Calculated properties

Task: estimate the HSE03 result for orthorhombic Hg3Se2Te (space group #44) (at the lattice parameters of Cd3Se2Te).
Answer: calculated band gap E_g 0.00 eV

Q: What does LDA give for cubic PbFe2Ti (space group #225)?
A: The density of states within about 0.2 eV of the Fermi energy is 0.380 states/eV per atom, the ⟨v_F⟩ is 1.678 10⁵ m/s, the modulus of rigidity (Hill average) is 93.86 GPa, the E_VRH is 244.6 GPa, the elastic tensor component C11 is 327.5 GPa and the elastic tensor component C12 is 146.5 GPa.

Task: estimate the r2SCAN result for HfCdZn4 (space group P4/mmm).
Answer: density of states within about 0.2 eV of the Fermi energy 0.276 states/eV per atom, Drude plasma energy ħω_p averaged over directions 5.291 eV, basal-plane Drude plasma energy ħω_p 5.626 eV, c-axis Drude plasma frequency 4.545 eV, direction-averaged ρλ 14.65 10⁻¹⁶ Ω m² and basal-plane resistivity scaling figure of merit (ρ_0λ) 13.09 10⁻¹⁶ Ω m²

Task: estimate the r2SCAN result for tetragonal GaRhSr (space group #129) (+0.75% (001) biaxial strain).
Answer: volume per atom 24.1 Å³/atom

Q: What does HSEsol give for tetragonal ZnCa4 (space group #87)?
A: The volume per atom is 35.2 Å³/atom.

Q: What does PET-OMat-S (machine-learned potential) give for cubic ordered Y3Al0.5Ga0.5N (space group #225) (applied [110]–[001] shear of +6.75%) (remark: without LO-TO splitting)?
A: The top zone-centre optical mode is 428 cm-1.

Q: What does MS1 give for blue gold (In2Au) (-0.8% uniaxial deformation along [111])?
A: The volume per atom is 23.3 Å³/atom.
Experimentally, unstrained In2Au (Fm-3m) has a volume of 22.91 Å³/atom (diffraction).

Q: What does rigid-ion Morse (force field) give for MgSc2ZrO6 (space group R3)?
A: The volume per atom is 11.8 Å³/atom.